First-principles data

Task: estimate the DFT (r2SCAN) result for manganese ditelluride in Pnnm.
Answer: ΔHf -0.38 eV/atom
In experiments on MnTe2 (Pa-3), the formation enthalpy is -125 kJ/mol (at 298 K, from electromotive forces at 300–450 K).

Task: estimate the DFT (r2SCAN) result for Mn4Rh3Te4 in I-42m.
Answer: ΔHf -0.44 eV/atom

Q: What does DFT (r2SCAN) give for Ta₄CN₃H₃ in P-6m2?
A: The ΔHf is -0.54 eV/atom.

Task: estimate the DFT (r2SCAN) result for CdSeS in P213.
Answer: ΔHf -0.47 eV/atom